DFT results

Compound, Symmetry, Method, Cell volume per atom [Å^3/atom], lab value
PbZrO3, "P4mm, tetragonal", PBE+U, 15, "PbZrO3 (Pbam): volume = 14.27 Å³/atom (100 K, diffraction)"